Computed values

orthorhombic O<sub>5</sub>V<sub>2</sub> in No. 59, pressure: 1 GPa; HSE03; calculated minimum direct energy gap 3.273 eV [expt.: O5V2 (Pmmn) at ambient pressure: smallest direct gap 2.3 eV (powder, diffuse reflectance)]
Al<sub>4</sub>BaSi<sub>3</sub> in No. 123; PBE; average volume per atom 21.8 Å³/atom
Sr2Nb2O7 in Cmc21, -1% biaxial strain in the (100) plane; r2SCAN; E<sub>strain</sub> 1.694 meV/atom; ⟨σ<sub>∥</sub>⟩ (tension positive) -1.682 GPa
BiNbO<sub>4</sub> in No. 31; PBE; a-axis length 3.972 Å; b-axis lattice constant 5.878 Å; c-axis lattice parameter 9.230 Å; D<sub>calc</sub> 5.639 g/cm^3; ⟨d<sub>NN</sub>⟩ 1.950 Å [expt.: BiNbO4 (phase not stated): density 7.297 g/cm³ (from XRD lattice parameters)]